| Compound | Space group | System | Functional | Remark | Result | measured |
|---|---|---|---|---|---|---|
| La2Pd2ZnSn | Pc | -2.4% biaxial strain in the (100) plane | PBEsol | - | DOS within ~0.4 eV of EF 0.697 states/eV per atom; strain energy 5.602 meV per atom; average of the two in-plane principal stresses (tension taken as positive) -1.768 GPa | - |
| monoclinic Ti5WC3 (titanium tungsten carbide) | Cm, monoclinic | +3.38% [010]/[100] shear strain | PBEsol | - | average nearest-neighbour interatomic distance 2.070 Å; shortest C–neighbor distance in the first coordination shell 2.047 Å; d_max from C to its first coordination shell 2.134 Å | - |
| MgCdS2 | P3m1 | +3% uniaxial strain along [11-20] | PBE+D4 | - | strain energy 2.915 meV per atom; uniaxial normal stress (compression negative) 1.354 GPa | - |
| rhombohedral ordered Ga0.6Al0.4As0.8Sb0.2 | R3m, rhombohedral | -1.6% equibiaxial strain in (0001) | PET-MAD-S 1.6 (machine-learned potential) | - | atomic volume 23.5 Å³ per atom | - |
| orthorhombic GeSi2O6 | C222, orthorhombic | - | PBE0@PBE | - | calculated band gap Eg 7.34 eV | - |
| trigonal Ge2Sc2Te5 | P-3m1, trigonal | ordered P-3m1 structure with 0% unlike-atom pairs | PET-OMat-S (machine-learned potential) | doubtful: it includes the strain energy of another functional's geometry | total energy with respect to the P-3m1 configuration with 29% unlike-atom pairs 58.67 meV per atom | - |
| O3-ScNaO2 | - | +3% equibiaxial strain in (0001) | PBEsol | - | strain energy 19.50 meV per atom; average of the two in-plane principal stresses (tension taken as positive) 8.815 GPa | - |
| trigonal ordered Ga0.75Al0.25N | P3m1, trigonal | +3% equibiaxial strain in (0001) | r2SCAN | - | strain energy 26.97 meV per atom; average of the two in-plane principal stresses (tension taken as positive) 12.29 GPa | - |
| monoclinic HfSiO4 | P2, monoclinic | +3% [001]/[010] shear strain | PBEsol | - | electron effective mass m* 0.59 m0 | - |
| cubic PtMg2 intermetallic | Fm-3m, cubic | - | SCAN | - | DOS within ~0.2 eV of EF 0.275 states/eV per atom; mean magnitude of the group velocity on the Fermi surface 9.972 10⁵ m/s | - |
| trigonal CdMg2PAs | P3m1, trigonal | lattice parameters set to Mg2ZnPAs values | PBE | - | average nearest-neighbour interatomic distance 2.619 Å; mean Cd-site bond distance (CN = 4) 2.633 Å | - |
| WTa2 | Fmmm | - | PET-OMat-S (machine-learned potential) | - | atomic volume 17.5 Å³ per atom | - |
| rhombohedral Zn3GeO4 | R3m, rhombohedral | +0.5% equibiaxial strain in (0001) | vdW-DF2 | - | atomic volume 13.7 Å³ per atom | - |
| rhombohedral TaNb2Mo3Co7 intermetallic | R3m, rhombohedral | - | SevenNet-l3i5 (machine-learned potential) | - | lowest q = 0 optical phonon frequency ν_opt (minus sign if imaginary) 66.86 cm⁻¹ | - |
| rhombohedral ordered Sc0.5In0.5N | R-3m, rhombohedral | uniaxial ε_[1-100] = +2.4%, ε⊥ = 0 | PBE | - | strain energy 7.326 meV per atom; uniaxial normal stress (compression negative) 8.014 GPa | - |
| rhombohedral ordered In0.5Al0.5P0.5Sb0.5 | R3m, rhombohedral | lattice parameters set to InGaPSb values | PBE | - | bulk modulus 53 GPa | - |
| monoclinic Pd3HgCd3Sn intermetallic | Pm, monoclinic | -2% equibiaxial strain in (100) | SevenNet-l3i5 (machine-learned potential) | - | strain energy 5.093 meV per atom; average of the two in-plane principal stresses (tension taken as positive) -2.189 GPa | - |
| monoclinic ordered Hf0.5Zr0.5SiO4 | Pm, monoclinic | - | CHGNet 0.3.0+D3(BJ) (machine-learned potential) | - | atomic volume 10.8 Å³ per atom | - |
| orthorhombic ordered Ge0.5Si0.5O2 | Pmn2_1, orthorhombic | +1.6% equibiaxial strain in (001) | PBEsol | - | electron effective mass m* 0.35 m0 | - |
| cubic ZrO2 | - | - | MACE-MPA-0 (machine-learned potential) | - | ΔE relative to C2/m 23.85 meV per atom | - |
| fluorite-type SrCl2 | - | -2% equibiaxial strain in (001) | PBEsol | - | ρ 3.289 g/cm³; average nearest-neighbour interatomic distance 2.963 Å; shortest Sr–neighbor distance in the first coordination shell 2.963 Å; d_max from Sr to its first coordination shell 2.963 Å; out-of-plane strain ε⊥ for the (001) orientation 1.201 % | unstrained SrCl2 (Fm-3m): density = 3.05 g/cm³ (given as specific gravity) |
| hexagonal WReTe4 (tungsten rhenium telluride) | P-6m2, hexagonal | - | optB88-vdW | - | formation energy per atom 0.11 eV/atom | - |
| SnGeSi2O8 | Cmm2 | -2% biaxial strain in the (001) plane | PBE | - | direction-averaged hole mass mh (harmonic mean) 1.445 m0; strain energy 8.891 meV per atom; average of the two in-plane principal stresses (tension taken as positive) -7.730 GPa | - |
| tetragonal NaLi2F3 (sodium lithium fluoride) | I4/mmm, tetragonal | +2% uniaxial deformation along [001] | SevenNet-l3i5 (machine-learned potential) | - | atomic volume 10.4 Å³ per atom | - |
| monoclinic ordered Sc0.25Al0.25In0.5N | P2/m, monoclinic | +2% equibiaxial strain in (001) | PBEsol | - | calculated lowest direct band-gap energy E_dir 1.074 eV | - |
| orthorhombic LuTaO4 (lutetium tantalum oxide) | Cmmm, orthorhombic | - | SevenNet-l3i5 (machine-learned potential) | - | lowest q = 0 optical phonon frequency ν_opt (minus sign if imaginary) -92.94 cm⁻¹ | - |
| AgCuS | Cmcm | +2.25% biaxial strain in the (100) plane | PBEsol | - | atomic volume 18.0 Å³ per atom | unstrained AgCuS (Cmcm): volume = 18.00 Å³/atom (diffraction) |
| tetragonal Sc2LaS4I | P4/mmm, tetragonal | - | PBEsol | - | C13 34.10 GPa; C33 71.69 GPa; C44 5.98 GPa; ν_VRH 0.377; longitudinal sound velocity vl (polycrystalline) 4.665 km s⁻¹; transverse wave speed cT in a polycrystalline solid 2.072 km s⁻¹ | - |
| VSSe | - | freestanding sheet, lattice parameters set to MoSSe values | PBE | - | calculated band gap Eg 0.16 eV | - |
| tetragonal Hf3SnO8 (hafnium tin oxide) | I-42m, tetragonal | - | HSE06+D3(BJ)-ATM | - | calculated lowest direct band-gap energy E_dir 5.357 eV | - |
| VNbS4 | P2/m | - | PBE | - | calculated band gap Eg 0.00 eV | - |
| LaAg2Al3 | P6/mmm | - | r2SCAN | - | bulk modulus 91 GPa | - |